Simulation summary

According to DFT (PBEsol), AuSn2Sb2 in P-3m1 (at 2 GPa) has a volume of 24 Å³ per atom.
At the DFT (PBE) level, WNbMo2 in Fm-3m shows a density of 11.90 g/cm³, a mean distance to the nearest neighbour of 2.769 Å, a lattice constant a of 6.395 Å and a mean distance from the W site to its 8 nearest neighbours of 2.769 Å.
At the DFT (PBEsol) level, Cu4YLi in No. 216 (-2.25% axial strain along [110] at fixed cross-section) shows a density of states within about 0.2 eV of the Fermi level of 0.589 states/eV per atom, an energy relative to the unstrained cell of 3.342 meV/atom and a uniaxial stress, positive in tension of -3.471 GPa.
According to DFT-LDA, Ga2Pd2Sm in No. 139 has a lattice constant a of 4.058 Å, a lattice constant c of 10.82 Å, a density of 9.371 g/cm³, a mean distance to the nearest neighbour of 2.614 Å, a shortest distance from Pd to its first shell of neighbours of 2.482 Å and a longest distance from Pd to its first shell of neighbours of 2.482 Å. In the lab, it shows a = 4.217, c = 10.414 Å (298 K, diffraction).
According to rigid-ion Morse (force field), ordered Mg0.5Zn0.5O in No. 59 (+3.6% axial strain along [001] at fixed cross-section) has an energy relative to the unstrained cell of 11.17 meV/atom and a uniaxial stress, positive in tension of 10.24 GPa.
At the r2SCAN meta-GGA level, Mg2Bi in Fm-3m shows a volume of 29 Å³ per atom.
According to DFT (PBEsol), LaKNBr in No. 160 ((11-20) plane strained biaxially by -0.8%) has a static permittivity of 13.
According to DFT (PBEsol), Zr2Y2O7 in No. 227 ((001) plane strained biaxially by -1.6%) has a mean electron mass of 0.70 electron masses.
At the DFT (PBEsol) level, BiTl3F6 in No. 225 shows a computed band gap of 1.8 eV.
At the DFT (PBEsol) level, Pb4SSeTe2 in No. 12 (remark: doubtful) shows a mean electron mass of 0.12 electron masses.
According to SevenNet-0 (machine-learned potential), Sn2AuAg5 in No. 38 (remark: without LO-TO splitting) has a top optical phonon of 138 cm⁻¹.
At the DFT-LDA level, ScAlO3 in R3m shows a mean electron mass of 0.75 electron masses.
At the DFT (PBEsol) level, ZnHgCuO3 in No. 8 (at p = 8 GPa) shows a volume of 11 Å³ per atom.
At the HSE06 hybrid DFT level, ZrO2 in No. 152 shows a computed band gap of 6.1 eV. Measurements on ZrO2 (P21/c) find a band gap of 5.5 eV.
According to Stillinger-Weber (force field), ZnCdSSe in No. 25 (ε_[001] = +0.8%, uniaxial) has a lowest optical phonon at the zone centre (negative if imaginary) of 126.0 cm⁻¹.
According to DFT-LDA, CoSrSO2 in No. 123 has a net moment of 0.5 μB per atom.
At the DFT (PBE) level, ordered Hg0.5Zn0.5Se in No. 156 (ordered P3m1 structure with 12% unlike-atom pairs) shows a volume of 27 Å³ per atom.
According to DFT (PBEsol), TaTi3HfN5 in No. 160 has a density of states within about 0.2 eV of the Fermi level of 0.381 states/eV per atom.
According to DFT (PBEsol), β-quartz SiO2 ((11-20) plane strained biaxially by -1.2%) has a volume of 14 Å³ per atom. In the lab, unstrained SiO2 (P6222) shows a volume of 13.23 Å³/atom (diffraction).
At the DFT (PBE) level, HfO2 in No. 29 ((001) plane strained biaxially by -3.6%) shows a volume of 11 Å³ per atom. In the lab, unstrained HfO2 (P21/c) shows a volume of 11.53 Å³/atom (diffraction).
According to DFT (PBE), Zn3PbTe4 in No. 156 has a volume of 33 Å³ per atom.
According to DFT (PBEsol), CuLaOS in No. 129 (+3% axial strain along [110] at fixed cross-section) has a lowest optical phonon at the zone centre (negative if imaginary) of 58.27 cm⁻¹, a mean electronic relative permittivity of 7.565 and a long-wavelength refractive index (mean over directions) of 2.751.
At the r²SCAN+rVV10 level, TaBiSr2O6 in No. 25 shows an energy of formation of -2.7 eV per atom.
According to PET-MAD-S 1.6 (machine-learned potential), rutile (TiO2) (at p = 4.5 GPa) (remark: without LO-TO splitting) has a top optical phonon of 807 cm⁻¹. In the lab, TiO2 (rutile, P42/mnm) at ambient pressure shows a highest zone-centre phonon of 826 cm⁻¹ (single crystal, B2g mode).
According to DFT (PBEsol), In4ZnCdO8 in No. 216 has a volume of 14 Å³ per atom.
According to PET-OMat-S (machine-learned potential), AlGaIn2P4 in No. 6 has a volume of 23 Å³ per atom.
At the MACE-MPA-0 (machine-learned potential) level, ordered Ta0.5Nb0.5P in No. 44 (ε_[100] = -1%, uniaxial) (remark: without LO-TO splitting) shows a top optical phonon of 311 cm⁻¹.
At the DFT (PBEsol) level, IrRuNi2Si4 in Pm shows a density of 8.498 g/cm³, a mean distance to the nearest neighbour of 2.344 Å, a lattice constant a of 5.483 Å, a lattice constant b of 3.000 Å, a lattice constant c of 6.213 Å and a β of the conventional cell of 90.55 °.
At the DFT (PBE) level, TiAlP2 in P-4m2 shows a density of 2.636 g/cm³, a mean distance to the nearest neighbour of 2.402 Å, a lattice constant a of 3.881 Å, a lattice constant c of 5.722 Å and a mean distance from the P site to its 4 nearest neighbours of 2.411 Å.
According to GW (G0W0 from PBE), Ga2CS in No. 156 has a computed band gap of 1.8 eV.
According to DFT (PBE), cubic WNa2O4 has a volume of 14 Å³ per atom. When WNa2O4 (Fd-3m) is measured, the volume is 13.59 Å³/atom (298 K, diffraction).
According to PBE+D3(BJ), Zn2HgPSb in No. 99 has an energy of formation of 0.2 eV per atom.